DFT results

With ωB97M-V//ωB97X-D3(BJ), we obtain for gaseous MoCl2(PMe3) (name: dichloro(trimethylphosphine)molybdenum) (remark: a ground state's spin is unsure) a ΔE_relax (anion, neutral geometry → anion geometry) of -0.30 eV. With hybrid DFT (HSE06), we obtain for a substitutional Au impurity (Au_C) in C (Fd-3m) (remark: spin-orbit coupling matters here, and is left out; less sure for a partly filled d or f shell; the host's gap may be too narrow) a (2+/+) thermodynamic transition level above the valence band edge of 0.59 eV, a (2+/+) thermodynamic transition level below the conduction band edge of 4.70 eV, a (+/0) thermodynamic transition level above the valence band edge of 1.67 eV, a (+/0) thermodynamic transition level below the conduction band edge of 3.62 eV, a (0/-) thermodynamic transition level above the valence band edge of 3.49 eV and a (0/-) thermodynamic transition level below the conduction band edge of 1.81 eV. With r²SCAN+rVV10//rev-vdW-DF2, we obtain for RuO* → Ru* + O* on Ru(0001) (remark: this method puts whole depositions too far uphill) a ΔrE for separately adsorbed species of -0.65 eV. Calculations on the Na + Cl system (two neutral atoms in free space) (lowest electronic state found, head-on collision, by centre-of-mass energy) with scalar-relativistic r²SCAN (remark: not checked against measurements) yield a r_min at 1000 eV of 0.3829 Å and a r_min at 3000 eV of 0.2336 Å. Calculations on P incorporated on the Se sublattice (P_Se) in wurtzite CdSe (P63mc) (with the pure elements as reservoirs) with rev-vdW-DF2 with HSE06 band edges (remark: not checked against measurements) yield a formation energy for EF in the middle of the band gap of 1.95 eV and a preferred defect charge q with the electron chemical potential at mid-gap of -1 e. Calculations on the etch step (*O)3Si(OH) + HF(g) + H2O(g) → (*O)2SiF(OH) + *OH + H2O(g) (HF breaking the Si-O back bond, with H2O as the proton's relay) on SiO2(101) (α-cristobalite) with a surface hydroxyl density of 4.9 nm⁻² in the form of single silanols (1.63 nm² cell) with RPBE//r²SCAN+rVV10 (remark: r2SCAN+rVV10 missed its lab check on barriers) yield a barrier height measured from the adsorbed state of 1.40 eV, a ΔETS (relative to the separated reactants) of 0.65 eV and a reverse barrier from the adsorbed products of 0.24 eV. Calculations on the hop of a host Pt atom into an adjacent Pt vacancy in PtAl (P213) (3.02 Å jump with fractional vector 0.19, -0.31, 0.5) with DFT (PBEsol) (remark: not checked against measurements) yield a migration barrier of 2.37 eV. With r²SCAN+rVV10, we obtain for MoCl5 adsorbed on a full inhibitor layer of trimethoxy(propyl)silane (bound by Si(nPr)(OMe)3 + H* → SiC5H13O2* + CH4O; 2.3 per nm²) on hydroxylated m-ZrO2(-111) slab carrying 4.5 bridging OH per nm² (1.33 nm² cell) a d(Cl_mol···H_inh), shortest of 2.73 Å, a vertical distance of the precursor's Mo above the undisturbed layer's highest heavy atom of 1.6 Å and a net Bader charge on the adsorbed molecule of -0.05 e. Calculations on Ag2ScAl (Fm-3m) with RPBE yield a unit cell dimension a of 6.679 Å. When it is measured, a = 6.564 Å. Calculations on As incorporated on the O sublattice (As_O) in tetragonal PbTiO3 (on the 1b site with 1 Ti neighbours at a mean 1.76 Å) with DD-RSH-CAM (remark: this method missed its lab check) yield a (3+/-) thermodynamic transition level above the valence band edge of 1.87 eV and a (3+/-) thermodynamic transition level below the conduction band edge of 2.01 eV. Calculations on the gas-phase dissociative electron attachment e⁻ + Ti(NMe2)(OH)2 → Ti(NMe2)(OH)⁻ + OH with ωB97M-V//ωB97X-D3(BJ) (remark: not checked against measurements) yield a reaction threshold energy from thermochemistry at 0 K of 4.84 eV. With PBE0-D3(BJ), we obtain for gaseous AgCl(CNMe) (CNMe: methyl isocyanide) a μ of 11.34 D, an E(HOMO) of -6.92 eV, a computed HOMO-LUMO energy gap of 5.67 eV, a zero-point vibrational energy of 126.9 kJ/mol, a S°(298 K) of 345 J/(mol K) and a harmonic frequency of the strongest IR band of 2339 1/cm. Calculations on the O-site F dopant in amorphous InGaZnO (In/Ga/Zn = 4/1/1) (at an O site originally bonded to Ga at 1.85 Å, Ga at 1.87 Å, In at 2.13 Å) with hybrid DFT (HSE06) (remark: a learned potential made the glass; not checked against measurements; one site in one model) yield an energy of reaction of ½F2 with the oxygen vacancy of charge 0 to give a filled site of charge +1 (Fermi level at the bottom of the conduction band, negative if energetically favourable) of -4.49 eV and an energy of reaction of ½F2 with the oxygen vacancy of charge +2 to give a filled site of charge +1 (Fermi level at the bottom of the conduction band, negative if energetically favourable) of -3.77 eV. With r²SCAN-D4/SMD//B3LYP-D4, we obtain for Si-C cleavage by HF2⁻(aq) in Si(OH)F2-CH2SiH3 (cluster model for SiC or SiCO) (3 further explicit waters, etchant at 1 mol/L, associative path) (remark: this method missed its lab check) a relative free energy ΔG of the adduct INT3 at 25 °C with the separated reactants as reference of 5.6 kJ/mol, a Gibbs energy of the fourth transition state relative to the separated reactants (Si-C breaks and H transfer, 25 °C) of 93.7 kJ/mol and a Gibbs free energy change from the separated reactants to the product complex at 25 °C of -102.8 kJ/mol. Calculations on Os incorporated on the Si sublattice (Os_Si) in β-Si3N4 (in its lowest form at each charge) with DD-r²SCAN (remark: the supercell may bias an open shell's anisotropy; not checked against measurements) yield a P_min (q = +1, EF at VBM), lowest principal value of the elastic dipole tensor Pij (P > 0 for expansion) of 5.2 eV, a P2 (principal elastic dipole components ordered P1 ≤ P2 ≤ P3, positive = expansive), q = +1, EF = E_VBM of 13.8 eV and a largest principal value of the elastic dipole tensor in charge state +1 with the Fermi level at the VBM (positive for lattice expansion) of 15.1 eV. Calculations on gaseous GaHMe2 with PBE0-D3(BJ) yield a coordination bond length Ga-H, central atom to ligand of 1.565 Å, a coordination bond length Ga-C, central atom to ligand of 1.959 Å, an intrinsic atomic orbital charge on the central Ga of 0.80 e and a Bader charge of the central Ga atom of 1.27 e. With DFT (r2SCAN), we obtain for substitutional Li on the Mo site at the maximum of the generalized stacking fault energy (GSFE) curve for 1/2[11-1] slip on the (112) plane in Mo (Im-3m) (remark: not checked against measurements) a ΔE_seg (site adjacent to the fault plane, nearest position, negative = segregation favored) of -0.554 eV. Calculations on the etch reaction NiF2(s) + HCl(g) → NiFCl(g) + HF(g) of NiF2 bulk phase (P42/mnm) with RPBE//r²SCAN+rVV10 (remark: only r2SCAN+rVV10 has a lab check's verdict) yield an overall reaction energy per removed atom of 1.00 eV. Calculations on cyclo[CH(CH2CH3)CH2CH2CH2CH2]* → cyclo[C(CH2CH3)CH2CH2CH2CH2]* + H* on Ru/Si-terminated CsCl-type RuSi(110) with rev-vdW-DF2 (remark: not checked against measurements) yield a ΔrE for separately adsorbed species of 0.73 eV. With DD-r²SCAN, we obtain for Al incorporated on the La sublattice adjacent to a H interstitial (Al_La–H_i) in hexagonal La2O3 (in its lowest form at each charge) (remark: not checked against measurements) a relaxation volume in charge state -1 with the Fermi level at the valence band maximum of -2.1 Å^3, a relaxation volume in charge state -1 with the Fermi level at the conduction band minimum of -2.6 Å^3, a dΔE_f/dε for (001) in-plane biaxial strain (positive in tension), q = -1, εF = 0 at the VBM of 154 meV/%, a minimum ∂E_form/∂ε over orientations, uniaxial tension along [100] with lateral relaxation, charge state -1, Fermi level at Ev of 6 meV/% and a max. dE_f/dε over orientations (uniaxial stress ∥ [100], tensile ε > 0, q = -1, EF = E_VBM) of 42 meV/%. Calculations on SiH3OC(CH3)(CHC(CH3)(O))(ads) on Ir(111) with rev-vdW-DF2 (remark: this method missed its lab check; a lower, chelated state may have been missed) yield an adsorption energy, with more negative values meaning stronger binding of -1.55 eV and a formation energy (gas-phase reference states: CH4, H2O, SiH4, H2) of 3.60 eV. With ωB97X-D3(BJ), we obtain for the gas-phase oxidative addition of CH3CH2I to Ir(acac) to give Ir(C2H5)(acac)I (acac: acetylacetonate) an Ir Hirshfeld charge (product) of 0.20 e. Calculations on aqueous [Cr(C2H4O7P2)(H2O)4]⁻ (octahedral, quartet, ligand bound by 2 phosphoryl O, protonated at alcohol O; ligand, in any protonation state: 1-hydroxyethane-1,1-diphosphonate) with B3LYP-D4/C-PCM with 12 explicit outer waters yield an average distance from chromium to the bound phosphoryl oxygen of 1.939 Å, a Cr–water bond distance (avg.) of 2.037 Å, a number of hydrogen bonds donated to outer-sphere water molecules of 7 and a nHB accepted from outer-shell waters of 9. With ωB97M-V/SMD//B3LYP-D4, we obtain for the first transition state in the aqueous cleavage of the Si-H bond of Si(OH)3-H by F⁻ (3 further explicit waters, etchant at 1 mol/L, associative path; at this point: Si-F forms) a Wiberg bond index (WBI) for the Si-H bond to the departing group of 0.82, an IAO charge on the central Si atom of 1.66 e, an IAO charge on the leaving H of -0.25 e and a Wiberg bond order (WBO) of the forming silicon–fluorine bond of 0.20.